DFT results

N$_{5}$Sc$_{4}$Y (R$\bar{3}$m) / MACE-MPA-0 (machine-learned potential) / G$_{H}$ 150.1 GPa / polycrystalline Young's modulus (Hill) 352.9 GPa / elastic constant C$_{11}$ 380.1 GPa / elastic constant C$_{12}$ 82.67 GPa / elastic constant C$_{13}$ 75.34 GPa / elastic constant C$_{33}$ 405.0 GPa
zinc-blende gallium monoarsenide (F$\bar{4}$3m) / DFT (r2SCAN) / G$_{H}$ 47.68 GPa / polycrystalline Young's modulus (Hill) 117.3 GPa / elastic constant C$_{11}$ 117.0 GPa / elastic constant C$_{12}$ 49.89 GPa / elastic constant C$_{44}$ 60.32 GPa [measured: shear modulus = 48.8 GPa (zincblende, isotropic polycrystal average), Young's modulus = 117 GPa, C11 = 118.8 GPa (zinc blende), C12 = 53.8 GPa (cubic, single crystal), C44 = 59.44 GPa (zincblende, single crystal, 298 K, adiabatic)]
C$_{4}$ErHf (Pmmm) / PET-OMat-S (machine-learned potential) / G$_{H}$ 73.67 GPa / polycrystalline Young's modulus (Hill) 192.6 GPa / Poisson's ratio (Hill) 0.307 / longitudinal sound velocity v$_{l}$ (polycrystalline) 5.003 km s⁻¹ / shear sound speed (polycrystalline) 2.641 km s⁻¹ / Debye characteristic temperature from elastic data 403.8 K
K4PtPdC4 (P-3m1) / PET-OMat-S (machine-learned potential) / G$_{H}$ 16.45 GPa / polycrystalline Young's modulus (Hill) 42.91 GPa / elastic constant C$_{11}$ 38.14 GPa / elastic constant C$_{12}$ 16.33 GPa / elastic constant C$_{13}$ 9.63 GPa / elastic constant C$_{33}$ 276.4 GPa
Ni$_{3}$PdSi$_{4}$ (Pm) / PET-OMat-S (machine-learned potential) / G$_{H}$ 61.43 GPa / polycrystalline Young's modulus (Hill) 163.1 GPa
GaN$_{3}$Sc$_{2}$ (P4/mmm) / PET-MAD-S 1.6 (machine-learned potential) / G$_{H}$ 152.1 GPa / polycrystalline Young's modulus (Hill) 365.5 GPa / elastic constant C$_{11}$ 426.6 GPa / elastic constant C$_{12}$ 59.88 GPa / elastic constant C$_{13}$ 124.2 GPa / elastic constant C$_{33}$ 367.4 GPa
KLaS$_{6}$Sn$_{2}$ (P4/mmm) / PET-OMat-S (machine-learned potential) / G$_{H}$ 20.20 GPa / polycrystalline Young's modulus (Hill) 53.73 GPa / elastic constant C$_{11}$ 74.39 GPa / elastic constant C$_{12}$ 50.59 GPa / elastic constant C$_{13}$ 30.28 GPa / elastic constant C$_{33}$ 102.8 GPa
As$_{2}$Ga$_{4}$NSb (Pm) / PET-OMat-S (machine-learned potential) / G$_{H}$ 36.78 GPa / polycrystalline Young's modulus (Hill) 92.44 GPa
cubic perovskite barium metatitanate, at 4 GPa, starting from the I4/mcm structure / rigid-ion Morse (force field) / G$_{H}$ 95.12 GPa / polycrystalline Young's modulus (Hill) 242.9 GPa / elastic constant C$_{11}$ 255.5 GPa / elastic constant C$_{12}$ 144.4 GPa / elastic constant C$_{44}$ 136.4 GPa / enthalpy with the Pm$\bar{3}$m phase taken as zero 0.00 meV per atom [measured: BaTiO3 (P4mm) at ambient pressure: shear modulus = 37 GPa (298 K); BaTiO3 (cubic, Pm-3m) at ambient pressure: Young's modulus = 120 GPa (ceramic, above Tc), C11 = 214 GPa, C12 = 140 GPa, C44 = 119 GPa]
rock-salt PbSe (Fm-3m) / GFN1-xTB (tight binding) / G$_{H}$ 48.19 GPa / polycrystalline Young's modulus (Hill) 124.0 GPa / elastic constant C$_{11}$ 289.3 GPa / elastic constant C$_{12}$ 0.38 GPa / elastic constant C$_{44}$ 18.04 GPa / Poisson's ratio (Hill) 0.286 [measured: shear modulus = 25.4 GPa, Young's modulus = 64.3 GPa (polycrystal, resonant ultrasound spectroscopy), C11 = 124 GPa (300 K), C12 = 19 GPa (300 K), C44 = 16.42 GPa (rock salt, 195.8 K), Poisson's ratio = 0.291 (isotropic average of measured elastic constants)]
AlCuPt (F$\bar{4}$3m) / EAM (force field) / G$_{H}$ 5.83 GPa / polycrystalline Young's modulus (Hill) 17.25 GPa / elastic constant C$_{11}$ 159.0 GPa / elastic constant C$_{12}$ 128.2 GPa / elastic constant C$_{44}$ 2.62 GPa
YTaO$_{4}$ (yttrium orthotantalate) (Cmmm) / DFT (PBE) / G$_{H}$ 78.53 GPa / polycrystalline Young's modulus (Hill) 204.4 GPa / Poisson's ratio (Hill) 0.302 / longitudinal sound velocity v$_{l}$ (polycrystalline) 6.364 km s⁻¹ / shear sound speed (polycrystalline) 3.391 km s⁻¹ [measured: YTaO4 (P2/c): Young's modulus = 182 GPa (film, nanoindentation)]
Ge$_{2}$Pd$_{6}$Si (P$\bar{6}$) / MACE-MPA-0 (machine-learned potential) / G$_{H}$ 41.82 GPa / polycrystalline Young's modulus (Hill) 114.6 GPa / elastic constant C$_{11}$ 201.5 GPa / elastic constant C$_{12}$ 124.4 GPa / elastic constant C$_{13}$ 133.0 GPa / elastic constant C$_{33}$ 155.1 GPa
C$_{2}$SiTi (P6$_{3}$mc) / DFT (PBEsol) / G$_{H}$ 71.75 GPa / polycrystalline Young's modulus (Hill) 191.0 GPa / elastic constant C$_{11}$ 342.1 GPa / elastic constant C$_{12}$ 119.2 GPa / elastic constant C$_{13}$ 101.6 GPa
Bi$_{2}$MgSn (R3m) / PET-OMat-S (machine-learned potential) / G$_{H}$ 9.69 GPa / polycrystalline Young's modulus (Hill) 26.22 GPa / elastic constant C$_{11}$ 47.72 GPa / elastic constant C$_{12}$ 24.70 GPa / elastic constant C$_{13}$ 18.49 GPa / elastic constant C$_{33}$ 48.05 GPa
InN (indium mononitride) (P6$_{3}$/mmc) / PET-OMat-S (machine-learned potential) / G$_{H}$ 33.95 GPa / polycrystalline Young's modulus (Hill) 94.45 GPa / E − E$_{WZ}$ 374.8 meV per atom / Poisson's ratio (Hill) 0.391
In$_{2}$O$_{3}$ (diindium trioxide) (Fdd2) / PBE+D3(BJ) / G$_{H}$ 55.91 GPa / polycrystalline Young's modulus (Hill) 147.1 GPa [measured: In2O3 (phase not stated): Young's modulus = 160.03 GPa (film, 298 K, crystallised by plasma bombardment at -800 V bias, on glass, 30 nm indentation depth, nanoindentation)]
HfO$_{8}$Zr$_{3}$ (C222) / DFT (PBEsol) / G$_{H}$ 40.65 GPa / polycrystalline Young's modulus (Hill) 113.7 GPa / Poisson's ratio (Hill) 0.399 / longitudinal sound velocity v$_{l}$ (polycrystalline) 6.507 km s⁻¹ / shear sound speed (polycrystalline) 2.672 km s⁻¹
GePtRuSi (Pmn2$_{1}$) / SevenNet-0 (machine-learned potential) / G$_{H}$ 34.11 GPa / polycrystalline Young's modulus (Hill) 94.59 GPa / Poisson's ratio (Hill) 0.387 / longitudinal sound velocity v$_{l}$ (polycrystalline) 4.123 km s⁻¹ / shear sound speed (polycrystalline) 1.774 km s⁻¹ / Debye characteristic temperature from elastic data 240.9 K
LiNbS$_{2}$ (P$\bar{3}$m1) / SevenNet-0 (machine-learned potential) / G$_{H}$ 30.09 GPa / polycrystalline Young's modulus (Hill) 78.24 GPa / max. Γ phonon freq. (computed cell) 381.1 1/cm / energy per atom referenced to the P63/mmc atomic arrangement 286.2 meV per atom / Poisson's ratio (Hill) 0.300 / longitudinal sound velocity v$_{l}$ (polycrystalline) 4.960 km s⁻¹
InGa2N3 (P3m1) / DFT (r2SCAN) / G$_{H}$ 82.33 GPa / polycrystalline Young's modulus (Hill) 212.5 GPa / elastic constant C$_{11}$ 296.8 GPa / elastic constant C$_{12}$ 107.0 GPa / elastic constant C$_{13}$ 89.85 GPa
CrGa$_{4}$Hf (Pmmm) / PET-OMat-S (machine-learned potential) / G$_{H}$ 31.03 GPa / polycrystalline Young's modulus (Hill) 82.34 GPa / Poisson's ratio (Hill) 0.327 / longitudinal sound velocity v$_{l}$ (polycrystalline) 3.775 km s⁻¹ / shear sound speed (polycrystalline) 1.915 km s⁻¹ / Debye characteristic temperature from elastic data 250.2 K
Y2InGaO6 (R3) / MACE-MPA-0+D3(BJ) (machine-learned potential) / G$_{H}$ 59.71 GPa / polycrystalline Young's modulus (Hill) 158.7 GPa / elastic constant C$_{11}$ 262.3 GPa / elastic constant C$_{12}$ 132.6 GPa / elastic constant C$_{13}$ 109.0 GPa / elastic constant C$_{33}$ 191.5 GPa
Mo$_{2}$N$_{6}$WZr$_{3}$ (P3m1) / SevenNet-l3i5 (machine-learned potential) / G$_{H}$ 98.18 GPa / polycrystalline Young's modulus (Hill) 263.5 GPa / elastic constant C$_{11}$ 373.3 GPa / elastic constant C$_{12}$ 207.5 GPa / elastic constant C$_{13}$ 204.4 GPa / elastic constant C$_{33}$ 559.0 GPa
As$_{2}$Ga$_{3}$N (I$\bar{4}$m2) / DFT (PBEsol) / G$_{H}$ 48.04 GPa / polycrystalline Young's modulus (Hill) 122.4 GPa / elastic constant C$_{11}$ 164.3 GPa / elastic constant C$_{12}$ 46.18 GPa / elastic constant C$_{13}$ 66.19 GPa / elastic constant C$_{33}$ 127.1 GPa
FeMnNiPt (Pmmm) / SevenNet-l3i5 (machine-learned potential) / G$_{H}$ 55.12 GPa / polycrystalline Young's modulus (Hill) 148.0 GPa / Poisson's ratio (Hill) 0.343 / longitudinal sound velocity v$_{l}$ (polycrystalline) 4.391 km s⁻¹ / shear sound speed (polycrystalline) 2.149 km s⁻¹ / Debye characteristic temperature from elastic data 308.2 K
Zn2SeTe (P3m1) / DFT (PBEsol) / G$_{H}$ 25.16 GPa / polycrystalline Young's modulus (Hill) 65.66 GPa / elastic constant C$_{11}$ 91.23 GPa / elastic constant C$_{12}$ 41.64 GPa / elastic constant C$_{13}$ 32.38 GPa
CdF$_{4}$Sr (R$\bar{3}$m) / PET-MAD-S 1.6 (machine-learned potential) / G$_{H}$ 30.85 GPa / polycrystalline Young's modulus (Hill) 83.15 GPa / elastic constant C$_{11}$ 126.2 GPa / elastic constant C$_{12}$ 72.57 GPa / elastic constant C$_{13}$ 71.73 GPa / elastic constant C$_{33}$ 134.2 GPa
CaPbPt3O8 (R3m) / MACE-MPA-0 (machine-learned potential) / G$_{H}$ 28.92 GPa / polycrystalline Young's modulus (Hill) 79.58 GPa / elastic constant C$_{11}$ 196.0 GPa / elastic constant C$_{12}$ 112.6 GPa / elastic constant C$_{13}$ 74.38 GPa / elastic constant C$_{33}$ 111.4 GPa
CoPdSi$_{2}$ (P2$_{1}$) / PET-OMat-S (machine-learned potential) / G$_{H}$ 52.94 GPa / polycrystalline Young's modulus (Hill) 144.8 GPa / Poisson's ratio (Hill) 0.367 / longitudinal sound velocity v$_{l}$ (polycrystalline) 5.880 km s⁻¹ / shear sound speed (polycrystalline) 2.692 km s⁻¹ / Debye characteristic temperature from elastic data 388.2 K
BaCaMn2O6 (P4/mmm) / CHGNet 0.3.0 (machine-learned potential) (remark: not the ground state) / G$_{H}$ 23.84 GPa / polycrystalline Young's modulus (Hill) 66.54 GPa / elastic constant C$_{11}$ 187.1 GPa / elastic constant C$_{12}$ 47.93 GPa / elastic constant C$_{13}$ 79.10 GPa / elastic constant C$_{33}$ 168.6 GPa
Co3PdGeSi3 (R3) / MACE-MPA-0 (machine-learned potential) / G$_{H}$ 76.90 GPa / polycrystalline Young's modulus (Hill) 204.3 GPa / elastic constant C$_{11}$ 300.4 GPa / elastic constant C$_{12}$ 143.9 GPa / elastic constant C$_{13}$ 141.1 GPa / elastic constant C$_{33}$ 333.0 GPa